DFT results

formula, symmetry, case, theory, remark, result, observed
GeSi5C5Sn, Pm, ε_biax = -1% in the (001) plane, DFT (r2SCAN), -, electronic DOS in a window of about ±0.4 eV centered on the Fermi energy 0.106 states/eV per atom, -
MgGeCSe, R3m, -, DFT (PBEsol), -, ΔHf 0.33 eV atom⁻¹, -
rock-salt lead monoselenide, Fm-3m, ε_biax = +0.8% in the (001) plane, PW91, -, electron band mass 0.13 m₀, unstrained PbSe (Fm-3m): electron mass = 0.07 m_e (300 K)
Ge3Si5, Pm, -, HSEsol, -, computed direct band gap 0.801 eV, -
thallium bismuth diselenide, R-3m, -, DFT (PBEsol), -, computed direct band gap 0.169 eV, -
YGaIn2N4, Cm, -, DFT (PBE), -, computed energy gap 0.40 eV, -
cubic lanthanum aluminium oxide, Pm-3m, -, PET-OMAD-S (machine-learned potential), -, atomic volume 10.9 Å3/atom, volume = 11.08 Å³/atom (diffraction)
PbBaOS, R3m, +2% [0001] uniaxial strain, WC, -, computed direct band gap 1.901 eV, -
TiZrRuN3, P3m1, -, DFT (PBEsol), -, atomic volume 10.1 Å3/atom, -
SnSiO4, Cmmm, ε_biax = -1.5% in the (010) plane, DFT (PBEsol), -, largest Sn–ligand distance in the first coordination shell 2.084 angstrom; lattice strain perpendicular to the (010) planes 0.356 %, -
Ge3Si, P3m1, -0.5% [0001] uniaxial strain, DFT (PBEsol), -, a 3.950 angstrom; lattice constant c 6.476 angstrom; calculated density 4.668 g/cm3; mean nearest-neighbour (NN) spacing 2.411 angstrom; shortest Si–neighbor distance in the first coordination shell 2.403 angstrom; largest Si–ligand distance in the first coordination shell 2.409 angstrom, -
GaHf, P-6m2, -, revPBE, -, computed energy gap 0.00 eV, -
GaAlNSb, Pc, -, DFT (PBE), -, computed energy gap 0.00 eV, -
K2Hg2BiSb, P-6m2, -, DFT (PBE), -, atomic volume 38.4 Å3/atom, -
NbHf2TiO8, P2, -, RPBE, "doubtful: the average over energy may be far from the value at the Fermi level itself, and can even change the other way", electronic DOS in a window of about ±0.4 eV centered on the Fermi energy 0.308 states/eV per atom; spin polarization around the Fermi energy 67.39 %, -
SnZr3, Fm-3m, +3% [111] uniaxial strain, SevenNet-0 (machine-learned potential), -, "strain energy per atom 4.025 meV atom⁻¹; uniaxial stress (+ tensile, − compressive) 1.695 GPa", -
ReMoS2Te2, Imm2, ε_biax = +1% in the (001) plane, PET-OMAD-S (machine-learned potential), -, atomic volume 21.6 Å3/atom, -
GeSi5C6, Cm, -, DFT (PBEsol), -, calculated density 3.722 g/cm3; mean nearest-neighbour (NN) spacing 1.889 angstrom; a 16.14 angstrom; lattice constant b 3.107 angstrom; lattice constant c 5.380 angstrom; β (conventional cell) 109.4 degrees, -
AlBa3As3, Cmce, -, DFT (PBE), -, largest As–ligand distance in the first coordination shell 2.546 angstrom, -
CSiO4, P21, -, HSEsol, -, computed energy gap 7.96 eV, -
SnSi2Ge3, Cm, Cm ordering, rSCAN, doubtful: it includes the strain energy of another functional's geometry, ΔHf 0.07 eV atom⁻¹, -
In2NSb, Cm, -1.2% [100] uniaxial strain, DFT (r2SCAN), "doubtful: the average over energy may be far from the value at the Fermi level itself, and can even change the other way", electronic DOS in a window of about ±0.2 eV centered on the Fermi energy 0.151 states/eV per atom, -
Pb2TeS, P-4m2, -, PET-OMat-S (machine-learned potential), without LO-TO splitting, highest-frequency Γ mode without LO–TO splitting 180 1/cm, -
lead ferrotantalate, P4/mmm, ε_biax = +1.6% in the (001) plane, PET-OMat-S (machine-learned potential), not the ground state, atomic volume 13.5 Å3/atom, -
anatase TiO2, I41/amd, +1.5% biaxial strain in the (001) plane, DFT (PBEsol), without LO-TO splitting, highest-frequency Γ mode without LO–TO splitting 586 1/cm, "unstrained TiO2 (anatase, I41/amd): highest zone-centre phonon = 639 cm⁻¹ (powder, Raman)"
potassium hexafluoroarsenate(V), R-3, -, HSE06@PBE, -, computed energy gap 7.65 eV, -
AgNi2Al, F-43m, -, LAK, -, atomic volume 13.5 Å3/atom, -
CaGa2Al2, C2/m, on the lattice of SrGa2Al2, rVV10, doubtful, electronic DOS in a window of about ±0.2 eV centered on the Fermi energy 0.257 states/eV per atom, -
boron monophosphide, P6_3/mmc, -, rev-vdW-DF2, -, calculated density 2.180 g/cm3; mean nearest-neighbour (NN) spacing 1.853 angstrom; a 3.210 angstrom; lattice constant c 7.131 angstrom; avg. NN distance at the P site (3 neighbors) 1.853 angstrom, "BP (diamond-like, F-43m): density = 2.966 g/cm³"
Rb2P3, Fmmm, -, DFT (PBE), -, atomic volume 33.1 Å3/atom, volume = 31.77 Å³/atom (diffraction)
InBP2, R3m, "(0001) biaxial strain, ε∥ = +2.4%, ε⊥ = 0", DFT (PBEsol), doubtful: the gap is so narrow that the bands may be crossed or inverted, computed direct band gap 0.165 eV, -
CoNi4Cu5, P-6m2, at 10 GPa, DFT (PBE), -, electronic DOS in a window of about ±0.2 eV centered on the Fermi energy 0.853 states/eV per atom; spin polarization around the Fermi energy -23.90 %; max. atomic spin moment ms 1.553 μB, -